formula & symmetry & case & functional & remark & result & expt. \\
\hline
Al16 Be1 Ge8 Mg7 N32 & I-42m & - & r²SCANh & - & ΔH_f -1.16 eV/atom & - \\
B3 Nb1 & C2/c & single tantalum impurity atom & r2SCAN & - & tantalum heat of solution -2.30 eV; solution enthalpy ΔH_sol of Ta at the solid solubility limit 0.12 eV; change in supercell volume due to one Ta atom -0.3 Å³ & - \\
Ga24 O48 Si5 Sn1 & P2/m & - & r²SCANh & - & volume 10.5 Å^3/atom & - \\
N4 Sc1 Y4 & I4/m & - & r2SCAN & - & net magnetic moment μ 0.00 μB per atom & - \\
B1 K1 Se3 Tl2 & P2_1/m & (11-1) facet & r²SCAN+rVV10 & - & γ_surf 0.26 J m-2 & - \\
dithallium tritelluride & Cc & - & r²SCAN+rVV10 & - & ΔH_f -0.18 eV/atom & Tl2Te3 (C2/c): formation enthalpy = -90.2 kJ/mol (at 298 K, by electromotive force measurements) \\
In2TeS5 & P1 & - & r²SCAN+rVV10 & - & volume 27.6 Å^3/atom & - \\
A15 niobium-tin & Pm-3n & (100) facet & r2SCAN & - & r2SCAN E_ads(CH4, molecular) -0.24 eV & - \\
tin(II) metaphosphate & Pbca & - & r²SCAN+rVV10 & - & calculated band gap E_g 4.06 eV & - \\
Dy1 Rh3 Si2 & P6/mmm & - & r2SCAN & - & ΔH_f -1.09 eV/atom & - \\
Hg3 Zr1 & Pm-3m & - & r2SCAN & - & density 13.44 g/cc; energy above the lowest-energy combination of other phases 6 meV/atom; cohesion energy 1.88 eV/atom; DOS at E_F 0.80 per eV per atom & - \\
Nb1 W1 & Cmmm & - & RPBE & +0.82 eV on another face & RPBE adsorption energy of H relative to that of N 1.04 eV & - \\